Computed values

r2SCAN+D3(BJ) run on In4AlP3As2 (space group R3m), C substituting for P (next to 3 Al and 1 In), 16.7% C (remark: doubtful) finished: net spin moment of the cell = 0.280 μB, largest spin moment on one atom = 0.207 μB
r2SCAN meta-GGA run on AlInGaPSb2 (space group P21), Ni substituting for Ga, 1 in 4 (remark: doubtful: the moment doesn't fit the electron count, so bands are partly filled on this k-mesh) finished: net spin moment of the cell = 1.554 μB, largest spin moment on one atom = 0.776 μB
r2SCAN meta-GGA run on ordered SnS1.5Se0.5, substitutional Sb on the Sn site (Sb_Sn) (next to 5 S and 1 Se) in a sheet, 1/12 substitution finished: calculated widest gap near the Fermi level = 0.758 eV, calculated gap between filled and empty levels = 0.000 eV
EAM (force field) run on monoclinic Ag1 Au1 Pt1 (space group #15) finished: bulk modulus = 178 GPa
AM05 run on monoclinic Cd2 Hg3 Se3 Te3 Zn1 (space group #8) (remark: doubtful: it includes the strain energy of another functional's geometry) finished: formation energy = -0.3 eV per atom
r2SCAN meta-GGA run on Al (space group Fm-3m), Cd substituting for Al, 1.85% Cd (remark: doubtful: the k-mesh, or the interpolation on it, may be too coarse) finished: density of states within about 0.4 eV of the Fermi level = 0.316 states/eV per atom
PET-OMAD-S (machine-learned potential) run on tetragonal Cd1 Ga2 Pd1 Sr1 (space group #129), (110) surface plane, d_slab = 6.6 Å finished: surface energy = 0.8 J/m²
DFT (PBEsol) run on cubic Al1 H4 Li1 (space group #215) finished: volume = 11 Å³ per atom [experimental value: Al1 H4 Li1 (P21/c): volume = 11.47 Å³/atom (diffraction)]
r2SCAN meta-GGA run on Al2CS (space group R3m), (11-20) surface, 6.9 Å film finished: electron affinity = 3.5 eV
r2SCAN meta-GGA run on orthorhombic Li1 Na2 S3 (space group #38) (remark: doubtful: it includes the strain energy of another functional's geometry) finished: formation energy = -1.0 eV per atom
PET-OMat-S (machine-learned potential) run on Zn5S3SeTe (space group Imm2) finished: shear modulus (Hill average) = 28.63 GPa, Young's modulus (Hill average) = 74.02 GPa, Poisson's ratio (Hill average) = 0.293, longitudinal speed of sound in a polycrystal = 4.595 km/s, transverse speed of sound in a polycrystal = 2.488 km/s, elastic Debye temperature = 292.3 K
HSE06@PBE run on Mg2Zn2S3Se (space group P3m1), neutral Se-on-S antisite (next to 3 Mg and 1 Zn), 32-atom cell finished: calculated widest gap near the Fermi level = 3.055 eV, calculated gap between filled and empty levels = 3.055 eV
r2SCAN+D4 run on monoclinic S1 Sb2 Se1 Te1 (space group #6) finished: volume = 28 Å³ per atom
r2SCAN+D3(BJ) run on chalcopyrite Ga0.5Al0.5P, (110) surface plane, d_slab = 5.8 Å finished: ionization potential = 5.8 eV
r2SCAN meta-GGA run on Al3In3Ga2N8 (space group Cm) finished: calculated band gap = 1.8 eV
DFT-LDA run on trigonal Te2 Zr1 (space group #164), neutral Zr vacancy (V_Zr), 27 atoms/cell finished: density of states within about 0.4 eV of the Fermi level = 0.369 states/eV per atom